| Crystal | Symmetry | Case | experiment | Theory | Remark | Mean atomic volume [Å^3/atom] |
|---|---|---|---|---|---|---|
| CaSnS$_2$ | No. 123 | - | - | HISS | - | 24 |
| Li$_2$MgSnTe$_4$ | No. 10 | - | - | PET-OMat-S (machine-learned potential) | - | 27 |
| YInSc2Te2 | P4mm | - | - | PBEsol | - | 25 |
| ZrTi$_3$Se$_8$ | No. 8 | - | - | PBEsol | - | 20 |
| Nb$_2$CSb MAX phase | - | - | - | MACE-MPA-0 (machine-learned potential) | - | 16 |
| AcAg$_2$BSeS$_3$ | No. 1 | - | - | HSE06 | doubtful | 21 |
| nadorite (PbSbO$_2$Cl) | - | - | volume = 18.69 Å³/atom (diffraction) | BEEF-vdW | - | 20 |
| AuGaSe$_2$ | No. 84 | - | - | PET-OMAD-S (machine-learned potential) | - | 29 |
| NbPd$_2$ | No. 71 | - | - | PET-OMat-S (machine-learned potential) | - | 16 |
| SrCaHf2N4 | P4mm | - | - | r2SCAN+D3(BJ)-ATM | - | 16 |
| HfTe$_2$ | No. 186 | - | - | vdW-DF3-opt1 | - | 30 |
| Fe5NiGa2 | I4/mmm | - | - | HSE06 | - | 13 |
| RhTeS2 | C2/m | +1.6% biaxial strain in the (001) plane | - | PET-OMat-S (machine-learned potential) | - | 22 |
| Ba$_3$Ca | No. 221 | - | - | HSE06 | - | 62 |
| BeCdGe$_2$As$_4$ | No. 82 | uniaxial [001] strain of -1% | - | PBEsol | - | 22 |
| Y2CoPtB | P4/mmm | +1.5% biaxial strain in the (110) plane | - | PBEsol | - | 18 |
| Au2HgSiS2Se2 | C2 | - | - | rev-vdW-DF2 | - | 24 |
| PdPtNi$_2$GeSi | No. 99 | - | - | HSE06 | - | 13 |
| Ba$_2$SnO$_4$ | No. 70 | - | Ba2SnO4 (I4/mmm): volume = 16.17 Å³/atom (diffraction) | PBEsol | - | 20 |
| ScAlN$_2$ | No. 123 | biaxial ε$_∥$ = +2.4%, (001) plane | - | LDA | - | 10 |
| Pt$_5$Au | No. 123 | biaxial ε$_∥$ = -2.4%, (001) plane | - | r2SCAN+SOC | - | 15 |
| CsYCdI6 | P312 | - | - | vdW-DF3-opt2 | doubtful: it relaxed to a cell whose proportions differ from the given one's by over 8% | 47 |
| MgHf$_3$C | No. 221 | - | - | PBEsol | - | 18 |
| Cr$_4$N | No. 65 | pressure: 7.5 GPa | - | AM05 | - | 10 |
| Ti2TaWN2 | P4mm | - | - | PBEsol | - | 12 |
| ZnSeF | No. 5 | - | - | PBEsol | - | 21 |
| CuLu3Sb2Te2 | P-4m2 | - | - | PBEsol | - | 35 |
| Sr$_2$H$_3$Br | No. 164 | - | - | SOGGA | - | 17 |
| PtN$_2$O$_2$ | No. 166 | biaxial ε$_∥$ = +1.5%, (0001) plane | - | r2SCAN+D3(BJ) | - | 14 |
| hcp Au | No. 194 | - | volume = 17.77 Å³/atom (diffraction) | HSE06 | - | 18 |
| Ti$_3$InAl$_2$ | No. 123 | - | - | LDA | - | 16 |
| FeB | P-6m2 | - | FeB (Pnma): volume = 8.23 Å³/atom (300 K, diffraction) | r²SCAN | - | 8 |